Computed values

- Mo (Im-3m): r2SCANh net magnetization 0.0 μB/atom
- strontium hexaferrite (Fe12O19Sr): r2SCAN+D4 net magnetization 0.6 μB/atom [measured: saturation moment per atom = 0.631 μB (M-type hexagonal ferrite, per formula unit, at 0 K)]
- Nd3Ni13B2 (P6/mmm): revTPSS (remark: 4f moments left out) net magnetization 0.1 μB/atom [measured: Nd3Ni13B2 (phase not stated): saturation moment per atom = 0.381 μB (4.2 K, at 9 T)]
- cubic InPd2Ti (#225): vdW-DF2 net magnetization 0.0 μB/atom
- transjordanite (Ni2P): revPBE net magnetization 0.0 μB/atom
- chalcopyrite CuFeS2: optB86b-vdW (remark: in its own antiferromagnetic order) net magnetization 0.0 μB/atom
- Mn3Al2Si3O12 (Ia-3d): optB86b-vdW (remark: in its own antiferromagnetic order) net magnetization 0.0 μB/atom
- monoclinic Cl3Cr (#12): r2SCAN+D4 net magnetization 0.8 μB/atom [measured: Cl3Cr (rhombohedral low-temperature phase, R-3): saturation moment per atom = 0.75 μB (in a saturating field, 2 K, magnetization)]
- rhombohedral Ni3S2: HSEsol net magnetization 0.0 μB/atom
- tetragonal AsFe2 (#129): rVV10 net magnetization 1.1 μB/atom
- Gd3Ga5O12 (Ia-3d): HSE06 (remark: in its own antiferromagnetic order) net magnetization 0.0 μB/atom
- β-MnS: PBE0 (remark: in its own antiferromagnetic order) net magnetization 0.0 μB/atom
- Fe3Si (Fm-3m): revPBE net magnetization 1.3 μB/atom [measured: net moment = 1.2 μB/atom (roughly)]
- Heusler AlCo2Ti (#225): LDA net magnetization 0.1 μB/atom [measured: saturation moment per atom = 0.185 μB (L2_1 Heusler)]
- mullite-type Bi2Fe4O9: AM05 (remark: in its own antiferromagnetic order) net magnetization 0.0 μB/atom
- L12 Pt3Tm: HSEsol (remark: 4f moments left out) net magnetization 0.1 μB/atom
- Heusler AlMn2V (#225): rVV10 net magnetization 0.5 μB/atom [measured: saturation moment per atom = 0.475 μB (4.2 K, magnetisation)]
- orthorhombic BFeO4Pb (#62): revTPSS (remark: in its own antiferromagnetic order) net magnetization 0.0 μB/atom
- monoclinic Mn3S12Sb4Sm2 (#12): HSE06+D3 (remark: D3 may have made this false; in its own antiferromagnetic order; 4f moments left out) net magnetization 0.0 μB/atom
- LaIr3 (R-3m): PBE+D3 net magnetization 0.0 μB/atom
- ZrIr (Pm-3m): PBE+D3 net magnetization 0.0 μB/atom
- hcp Ho (P63/mmc): LAK (remark: 4f moments left out) net magnetization 0.7 μB/atom [measured: saturation moment per atom = 10.34 μB (low-temperature saturation magnetization)]
- filled skutterudite CeP12Ru4: HSE06+D3 (remark: in its own antiferromagnetic order) net magnetization 0.0 μB/atom
- cubic Cr3Ir (#223): OFR2 (remark: in its own antiferromagnetic order) net magnetization 0.0 μB/atom
- spinel CuRh2S4: PBE0 net magnetization 0.0 μB/atom
- Sc5Pb3 (P63/mcm): rVV10 net magnetization 0.0 μB/atom
- monoclinic F5Mo (#12): OFR2 (remark: in its own antiferromagnetic order) net magnetization 0.0 μB/atom
- marcasite CrSb2: SCAN (remark: in its own antiferromagnetic order) net magnetization 0.0 μB/atom [measured: CrSb2 (I4/mcm): saturation moment per atom = 0.4 μB (saturation moment)]
- orthorhombic IrSi: r2SCAN-L net magnetization 0.0 μB/atom
- CdI2-type I2Mn: PBE+D3 (remark: D3 may have made this false; in its own antiferromagnetic order) net magnetization 0.0 μB/atom
- monoclinic EuKS4Si (#4): PBE0 net magnetization 0.9 μB/atom
- L12 CoPt3: HSE06+D3 net magnetization 0.8 μB/atom [measured: saturation moment per atom = 0.7 μB]